First-principles data

trigonal V2PdAgS4 in No. 149
functional: PET-MAD-S 1.6 (machine-learned potential)
min. optical phonon freq. at Γ (imag. as negative): 34.62 cm-1

rhombohedral ordered Cd0.875Hg0.125S0.875Se0.125 in No. 160
functional: r²SCAN
cell length a: 4.186 angstrom
length of lattice vector c: 82.09 angstrom
theoretical density: 5.162 g/cc
mean NN distance: 2.556 angstrom
shortest Se–neighbor distance in the first coordination shell: 2.641 angstrom
maximum distance from Se to its first-shell neighbors: 2.655 angstrom

tetragonal Ru5Pt4 in No. 139, +3% uniaxial deformation along [110], cell otherwise fixed
functional: SevenNet-l3i5 (machine-learned potential)
strain energy per atom: 13.32 meV atom⁻¹
σ_uniaxial (tensile > 0): 9.240 GPa

monoclinic ordered GeTe0.5S1.5 in No. 5
functional: HSEsol
calculated E_gap: 2.5 eV

cubic ScIr2Cd in No. 225
functional: PET-MAD-S 1.6 (machine-learned potential)
volume per atom: 17 Å³ per atom

triclinic C22H12N2O2S in No. 2, P = 1.5 GPa
functional: DFT-LDA
calculated direct gap Eg,dir: 0.712 eV

hexagonal bismuth monotelluride (BiTe) in No. 194
functional: WC
remark: doubtful
density of states within about 0.2 eV of the Fermi energy: 0.633 states/eV per atom

monoclinic Sr2LaTaO6 in No. 12
functional: MACE-MPA-0 (machine-learned potential)
remark: without LO-TO splitting
highest optical phonon frequency at Γ: 728 cm-1

monoclinic C18H8N4O2 in No. 12
functional: r2SCAN+D4
volume per atom: 10 Å³ per atom
measured: volume = 10.04 Å³/atom (296 K, diffraction)

monoclinic hafnium trisulfide (HfS3) in No. 11, ε_[010] = +0.5%, uniaxial
functional: DFT-LDA
calculated direct gap Eg,dir: 1.061 eV
measured: HfS3 (monoclinic ZrSe3-type, P21/m): smallest direct gap = 2.3 eV (nanostructure, UV-vis-NIR absorption)

BaSrNb4O12 in P2/m, -2.4% biaxial strain in the (100) plane
functional: r²SCAN
maximum distance from Nb to its first-shell neighbors: 2.259 angstrom
out-of-plane strain ε⊥ for the (100) orientation: 3.004 %

rhombohedral ordered ScTe0.5S0.5 in No. 166, in the unit cell of Y2TeS
functional: r²SCAN
density of states within about 0.2 eV of the Fermi energy: 0.534 states/eV per atom
avg. Fermi velocity vF: 2.349 10⁵ m/s

trigonal TaW3Se7Te in No. 156
functional: HSE06+D3(BJ)
remark: doubtful: it includes the strain energy of another functional's geometry
formation energy: -0.6 eV per atom

monoclinic C6H6S6 in No. 14, ε_[010] = +1.6%, uniaxial
functional: r2SCAN+D4
direction-averaged hole mass mh (harmonic mean): 3.572 m_0

rhombohedral Mg2MnGa3 in No. 166
functional: BEEF-vdW
total magnetic moment per atom: 0.0 μ_B/atom

monoclinic ZrTaFe7 in No. 8
functional: GGA-PBEsol
theoretical density: 9.698 g/cc
mean NN distance: 2.404 angstrom
cell length a: 4.590 angstrom
unit-cell parameter b: 8.342 angstrom
length of lattice vector c: 6.351 angstrom
β (conventional cell): 111.0 degrees

hexagonal tungsten carbide in No. 187
functional: WC
density of states within about 0.2 eV of the Fermi energy: 0.148 states/eV per atom

tetragonal Pb4CdS5 in No. 79
functional: GGA-PBEsol
formation energy: -0.5 eV per atom

Zr3TiO8 in I-42m, +1.6% biaxial strain in the (001) plane
functional: PET-MAD-S 1.6 (machine-learned potential)
strain energy per atom: 8.752 meV atom⁻¹
mean in-plane stress (negative in compression): 7.720 GPa

cubic NbMnNiAl in No. 216
functional: DFT-LDA
volume per atom: 13 Å³ per atom

AgCuHgSiS4 in I-4
functional: PET-OMAD-S+D3(BJ) (machine-learned potential)
C44: 25.97 GPa
Poisson's ratio (Hill): 0.380
polycrystalline longitudinal sound velocity: 4.410 km/s
vt (polycrystal): 1.941 km/s
θD^el: 242.3 K

tetragonal BaLa2Nb2O9 in No. 139
functional: PBE0
calculated direct gap Eg,dir: 3.916 eV

triclinic C18H10Te4 in No. 2, P = 1.5 GPa
functional: HSE06+D3(BJ)
volume per atom: 12 Å³ per atom

hexagonal molybdenum triselenide (MoSe3) in No. 182
functional: r²SCAN
remark: doubtful: the cell's symmetry or starting geometry may have kept it from a lower structure
mean radius of the first coordination shell around the selenium site: 2.480 angstrom

monoclinic Co2PdPtNi8 in No. 12
functional: HSE12s
total magnetic moment per atom: 1.1 μ_B/atom

orthorhombic Ba2C3 in No. 58
functional: HSE
volume per atom: 23 Å³ per atom

tetragonal ZnBiNO in No. 129, P = 12 GPa
functional: r²SCAN
volume per atom: 13 Å³ per atom

rhombohedral Hf5Si2N3 in No. 166
functional: r²SCAN
formation energy: -1.3 eV per atom

thortveitite-type indium disilicate, -4.5% equibiaxial strain in (010)
functional: AK13
remark: doubtful
direction-averaged hole mass mh (harmonic mean): 2.950 m_0

L12 TaCo3 in Pm-3m, +3% uniaxial strain along [111]
functional: vdW-DF2
density of states within about 0.2 eV of the Fermi energy: 0.959 states/eV per atom
avg. Fermi velocity vF: 2.564 10⁵ m/s

C14H18Br2At2N2 in P-1
functional: PET-MAD-S 1.6 (machine-learned potential)
volume per atom: 14 Å³ per atom

MgZn2O3 in P3m1, -1.2% uniaxial strain along [11-20]
functional: evGW0@r2SCAN
calculated direct gap Eg,dir: 3.437 eV
measured: MgZn2O3 (alloy, P63mc): band gap = 3.99 eV (film, optical transmission)